Task: estimate the PBEsol result for TiMo₃W₂PtAl (Pm, monoclinic).
Answer: near-Fermi-level density of states (DOS, window half-width ≈ 0.2 eV) 1.017 states/eV per atom

Q: What does LDA give for Ni₃C (P6₃22, hexagonal)?
A: The near-Fermi-level density of states (DOS, window half-width ≈ 0.2 eV) is 0.645 states/eV per atom.

Task: estimate the PBEsol result for MgScTa (I4mm, tetragonal) (using the MgScZr cell parameters).
Answer: near-Fermi-level density of states (DOS, window half-width ≈ 0.2 eV) 0.967 states/eV per atom, mean Fermi velocity ⟨v_F⟩ 2.740 10⁵ m/s, elastic tensor component C11 99.62 GPa, elastic tensor component C12 -3.15 GPa, elastic tensor component C13 56.69 GPa and elastic tensor component C33 28.23 GPa

Task: estimate the HSE06 result for ZnBi₂ (P3̄m1, trigonal) (remark: doubtful).
Answer: near-Fermi-level density of states (DOS, window half-width ≈ 0.2 eV) 0.288 states/eV per atom

Task: estimate the PBEsol+SOC result for HfMnIr₂ (Fm3̄m, cubic).
Answer: near-Fermi-level density of states (DOS, window half-width ≈ 0.2 eV) 0.263 states/eV per atom, largest local spin magnetic moment μ_spin 3.807 μB and max. abs. orbital moment on a single atom 0.055 μB

Task: estimate the HSE06 result for Co₃PtAl₄ (Pmmm, orthorhombic) (remark: doubtful: a missing or small moment may come from starting with too little spin, or none).
Answer: near-Fermi-level density of states (DOS, window half-width ≈ 0.2 eV) 0.238 states/eV per atom

Task: estimate the WC result for InGa3BAs5 (R3m).
Answer: near-Fermi-level density of states (DOS, window half-width ≈ 0.2 eV) 0.030 states/eV per atom

Task: estimate the LDA+SOC result for TiPt₂S₂Se₄ (P3m1, trigonal).
Answer: near-Fermi-level density of states (DOS, window half-width ≈ 0.2 eV) 0.322 states/eV per atom

Task: estimate the MS1 result for Pb2FeBiO6 (Fm-3m).
Answer: near-Fermi-level density of states (DOS, window half-width ≈ 0.2 eV) 0.106 states/eV per atom, spin polarization around the Fermi energy -76.39 % and largest local spin magnetic moment μ_spin 2.536 μB

Task: estimate the HSE06 result for L12 Fe₃Ge.
Answer: near-Fermi-level density of states (DOS, window half-width ≈ 0.2 eV) 0.232 states/eV per atom, spin polarization around the Fermi energy -1.75 % and largest local spin magnetic moment μ_spin 2.817 μB
In the lab, Fe3Ge (Pm-3m) shows an ordered moment of 2.2 μB (for Fe, magnetization and Mossbauer spectroscopy).

Q: What does r2SCAN give for Cu2Cd3Sn (Cmmm)?
A: The near-Fermi-level density of states (DOS, window half-width ≈ 0.2 eV) is 0.322 states/eV per atom.

Q: What does LDA give for TiRh₆Au₂ (Immm, orthorhombic)?
A: The near-Fermi-level density of states (DOS, window half-width ≈ 0.2 eV) is 1.204 states/eV per atom.